ZrTiCN [R3m, No. 160] by PBEsol → atomic volume 11.0 Å3/atom
AuAs [Cmcm] by r²SCAN+D4 → atomic volume 21.3 Å3/atom
CuAuHgSiSe4 [I-4] by PBEsol → atomic volume 23.4 Å3/atom
LuCo4Au [F-43m] by MACE-MPA-0 (machine-learned potential) → atomic volume 13.9 Å3/atom
NiSn₄ intermetallic [I4/mmm, No. 139] by MACE-MPA-0 (machine-learned potential) → atomic volume 24.3 Å3/atom
GaIn₄As₃Sb₂ [R3m, No. 160], P = 3 GPa by N12 → atomic volume 28.1 Å3/atom
CaIn₂SnO₆ (calcium indium tin oxide) [R3, No. 146], P = 6 GPa by r2SCAN → atomic volume 12.6 Å3/atom
In₂Ga₄PSb₅ [P3m1, No. 156] by LDA → atomic volume 28.4 Å3/atom
MgPtAgIn intermetallic [F-43m, No. 216] by PBEsol → atomic volume 17.2 Å3/atom
rock-salt InP [Fm-3m], +1% biaxial strain in the (110) plane by vdW-DF-C09 → atomic volume 21.1 Å3/atom; vs experimental value: unstrained InP (F-43m): volume = 25.27 Å³/atom (diffraction)
Mg2NiAu3 [R-3m] by TM → atomic volume 17.2 Å3/atom
CaIrSn intermetallic [P4/nmm, No. 129] by MACE-MPA-0 (machine-learned potential) → atomic volume 23.7 Å3/atom
PbSrSb₂O₄Cl₂ [Amm2, No. 38] by TM → atomic volume 18.5 Å3/atom
Pb₂MgSnTe₄ (lead magnesium tin telluride) [R3m, No. 160], (11-20) biaxial strain, ε = -1% by PBEsol → atomic volume 30.6 Å3/atom
C40 TaSi2 [P6422] by OFR2 → atomic volume 14.3 Å3/atom; vs experimental value: volume = 14.47 Å³/atom (diffraction)
Sb₂GaP₃ [R3, No. 146] by OFR2 → atomic volume 24.9 Å3/atom
NbTi₂RuN₄ (niobium titanium ruthenium nitride) [P3m1, No. 156] by PET-MAD-S 1.6 (machine-learned potential) → atomic volume 10.1 Å3/atom
AgSn₄ intermetallic [Ccce, No. 68] by OFR2 → atomic volume 25.0 Å3/atom
In₃P₂As [P-3m1, No. 164] by optB88-vdW → atomic volume 22.3 Å3/atom
zinc-blende cobalt mononitride, P = 12 GPa by PBEsol → atomic volume 8.9 Å3/atom
Y₂PtP (yttrium platinum phosphide) [Amm2, No. 38] by PBEsol → atomic volume 20.9 Å3/atom
t-elemental selenium, (10-10) biaxial strain, ε = -2% by r²SCAN+D4 → atomic volume 27.3 Å3/atom; vs experimental value: unstrained Se (P3121): volume = 26.10 Å³/atom (diffraction)
ScRhGaAl₄ intermetallic [P4/mmm, No. 123] by revTPSS → atomic volume 16.6 Å3/atom
MnPt₅ intermetallic [Cmmm, No. 65] by r²SCAN+rVV10 → atomic volume 14.9 Å3/atom